SrAg2TeO6 (space group P21/c) was studied in HSE06, where its calculated E_g equals 1.7 eV.

AlZn2Au6 (space group C2/m) was studied in r2SCAN, where its calculated E_g equals 0.0 eV.

Within HSE06, ScHCl (space group R-3m) is found to have a calculated E_g of 0.0 eV.

Within r2SCAN, SnZn2Ir4Zr (space group P4/mmm) is found to have a calculated E_g of 0.0 eV.

Nb3LiO8 (space group Cm) was studied in HSE06, where its calculated E_g equals 3.9 eV. Experimentally, Nb3LiO8 (P21/c) has a band gap of 3.89 eV (powder, optical absorption edge).

Within HSE06, OsYbSr2O6 (space group P2_1/c) is found to have a calculated E_g of 2.1 eV.

Within HSE06, Sr2HfSnO6 (space group Fm-3m) is found to have a calculated E_g of 5.8 eV.

Within HSE06, LaSb3O9 (space group Cmcm) is found to have a calculated E_g of 3.5 eV.